Calculated properties

SnZnO2 in No. 99
functional: rev-vdW-DF2
mean atomic volume: 17.3 A^3/atom

Mo2Se3Te in P3m1, -0.5% uniaxial strain along [11-20]
functional: PBE+D3(BJ)
harmonic mean of the directional hole effective masses: 1.201 m_e
total energy per atom referenced to zero strain: 0.292 meV atom⁻¹
uniaxial stress (tension positive): -0.830 GPa

hexagonal VB2
functional: DFT-r2SCAN
c13: 123.1 GPa
c33: 513.1 GPa
c44: 234.2 GPa
Poisson's ratio (Hill): 0.163
polycrystalline longitudinal elastic wave velocity v_l: 11.11 km s⁻¹
v_t (polycrystal): 7.046 km s⁻¹

PtNi3GeSi3 in No. 6
functional: DFT-PBE
electronic DOS in a window of about ±0.2 eV centered on the Fermi energy: 0.315 states/eV per atom

rocksalt SnTe in No. 225
functional: LAK
mean atomic volume: 35.0 A^3/atom
experiment: volume = 31.55 Å³/atom (diffraction)

Sr2NbSnO6 in No. 123, at p = 4 GPa
functional: rev-vdW-DF2
electronic DOS in a window of about ±0.2 eV centered on the Fermi energy: 0.372 states/eV per atom

BiSbTe3, atomically thin sheet
functional: PBE+D3
ionization potential: 5.12 eV

cubic Laves phase LuAl2
functional: DFT-PBE
length of lattice vector a: 7.758 Å
ρ_calc: 6.512 g/cm³
mean distance to the closest neighbouring atom: 2.901 Å
shortest Lu–neighbor distance in the first coordination shell: 3.216 Å
longest Lu bond length in the first coordination shell: 3.360 Å
experiment: a = 7.742 Å (powder XRD), density = 6.552 g/cm³ (X-ray density)